## orthorhombic Zr2NbN3 (space group Immm)
DFT (PBE) results
atomic volume: 11.7 A^3/atom

## Heusler LiIrGa2
DFT (PBEsol) results
electronic DOS in a window of about ±0.2 eV centered on the Fermi energy: 0.386 states/eV per atom
avg. Fermi velocity v_F: 8.172 10⁵ m/s
Hill shear modulus: 44.58 GPa
E_Hill: 121.1 GPa
c11: 161.9 GPa
c12: 131.7 GPa

## rhombohedral ordered AlP0.75As0.25 (space group R3m), uniaxial [11-20] strain of +1%
WC results
hole effective mass (harmonic mean over directions): 0.367 m_e

## orthorhombic KLaRu2O6 (space group Amm2)
MACE-MPA-0 (machine-learned potential) results
Hill shear modulus: 61.75 GPa
E_Hill: 161.9 GPa
ν_VRH: 0.311
aggregate compressional wave velocity V_P: 6.007 km/s
transverse wave speed c_T in a polycrystalline solid: 3.144 km/s
Debye temperature from elastic constants: 449.3 K

## Ga5AlP5As (space group Cm), at 1.5 GPa
GFN1-xTB (tight binding) results
atomic volume: 23.0 A^3/atom

## trigonal Cd5HgTe6 (space group P3m1)
Stillinger-Weber (force field) results
remark: without LO-TO splitting
ω_max(Γ): 203 cm^-1

## hexagonal ordered Sn0.5Si0.5C (space group P63mc)
PBE+D3 results
lowest zone-centre optic mode frequency (negative when imaginary): 85.20 cm^-1

## orthorhombic ordered Nb0.5Ta0.5VSi2 (space group Pmmm)
RPBE results
remark: doubtful: it includes the strain energy of another functional's geometry
heat of formation: -0.24 eV/atom

## trigonal ordered Ga0.5Al0.5N (space group P3m1), under biaxial strain of +1% in the (11-20) plane
GLLB-SC results
calculated bandgap energy: 4.33 eV

## monoclinic RuCoNi2 (space group Cc)
DFT (PBE) results
heat of formation: 0.10 eV/atom

## Sr3NbRu2O9 (space group Cmmm)
MACE-MPA-0 (machine-learned potential) results
lowest zone-centre optic mode frequency (negative when imaginary): -65.77 cm^-1

## orthorhombic LaTaO4
MACE-MPA-0 (machine-learned potential) results
atomic volume: 14.1 A^3/atom
expt.: volume = 13.72 Å³/atom (diffraction)

## cubic perovskite CsCdCl3, +3% equibiaxial strain in (001), other strain components zero
DFT (PBEsol) results
calculated bandgap energy: 1.53 eV
expt.: unstrained CsCdCl3 (P63/mmc): optical gap = 4.75 eV (optical absorption)

## MgI2, two-dimensional (2D) nanosheet
PBE+D2 results
IP: 6.35 eV

## In2GaAlO6 (space group R3), -2.25% uniaxial strain along [1-100]
DFT (PBEsol) results
average transverse strain: 0.754 %

## orthorhombic BaPbTi2O6 (space group Pmm2)
SevenNet-l3i5 (machine-learned potential) results
remark: doubtful: it relaxed to a cell whose proportions differ from the given one's by over 8%
atomic volume: 14.2 A^3/atom

## monoclinic ordered Sn0.25Ge0.75Se0.5Te0.5 (space group Pm)
SevenNet-0 (machine-learned potential) results
remark: doubtful: it includes the strain energy of another functional's geometry
heat of formation: -0.21 eV/atom

## orthorhombic FePt2Ni9 (space group Cmmm)
SevenNet-0 (machine-learned potential) results
lowest zone-centre optic mode frequency (negative when imaginary): 59.29 cm^-1

## orthorhombic ordered Sn0.5Si0.5O2 (space group Cmmm), -4.5% equibiaxial strain in (100), other strain components zero
DFT (PBE) results
calculated E_g (direct): 3.188 eV

## rhombohedral GaBAsSb (space group R3m)
DFT (PBE) results
lowest zone-centre optic mode frequency (negative when imaginary): 71.89 cm^-1

## HfZrSe4 (space group P21/m), -2% uniaxial strain along [100]
DFT (r2SCAN) results
electron effective mass: 0.40 m_e

## ZrSiO4 (space group I41/amd)
DFT (PBE) results
hole effective mass (harmonic mean over directions): 2.307 m_e

## double perovskite Cs2NaScCl6 (space group Fm-3m)
DFT (PBEsol) results
calculated density: 3.220 g/cm³
mean nearest-neighbour (NN) spacing: 2.739 Å
cell parameter a: 10.41 Å
mean distance between the scandium site and the 6 closest atoms: 2.470 Å
expt.: a = 10.488 Å (elpasolite (cubic K2NaAlF6 type), powder X-ray diffraction)

## Ag3Sb (space group Pmm2)
DFT (PBEsol) results
maximum distance from Sb to its first-shell neighbors: 3.153 Å

## trigonal ordered ZnS0.5Se0.5 (space group P3m1)
DFT (PBE) results
lowest zone-centre optic mode frequency (negative when imaginary): 60.79 cm^-1
one-third of the trace of the high-frequency dielectric tensor: 6.506
isotropically averaged refractive index n(λ → ∞): 2.551

## c-HfO2
WC results
calculated E_g (direct): 3.718 eV
expt.: HfO2 (monoclinic, P21/c): smallest direct gap = 5.61 eV (powder, 300 K, diffuse reflectance)

## rhombohedral MgAl2ZrO6 (space group R32)
HSE06@PBE results
calculated bandgap energy: 5.61 eV

## hexagonal ScTlS2 (space group P63/mmc), under biaxial strain of -2% in the (10-10) plane
DFT (PBEsol) results
energy relative to the unstrained structure: 6.715 meV/atom
mean in-plane stress (negative in compression): -2.485 GPa

## tetragonal CaPd2As2 (space group I4/mmm), under biaxial strain of +2% in the (001) plane
SevenNet-l3i5 (machine-learned potential) results
atomic volume: 19.8 A^3/atom

## CaC2-II (space group C2/c)
DFT (PBEsol) results
cell parameter a: 6.517 Å
unit-cell parameter b: 4.076 Å
cell parameter along the c axis: 7.294 Å
calculated density: 2.286 g/cm³
mean nearest-neighbour (NN) spacing: 1.686 Å
conventional unit-cell parameter β: 106.0 deg
expt.: a = 6.6, b = 4.19, c = 7.31 Å (83 K, on the paper's own axes), density = 2.17 g/cm³ (II, X-ray density)

## trigonal ordered In0.25Ga0.75N (space group P3m1), [0001] axis strained by -2.4%, remaining dimensions unchanged
HSE06@PBE results
calculated E_g (direct): 1.627 eV
expt.: In0.25Ga0.75N (alloy, P63mc): band gap = 2.55 eV (film, 105 nm, 295 K, optical transmission)

## ScIn3N4 (space group P3m1)
PBE0 results
calculated bandgap energy: 2.20 eV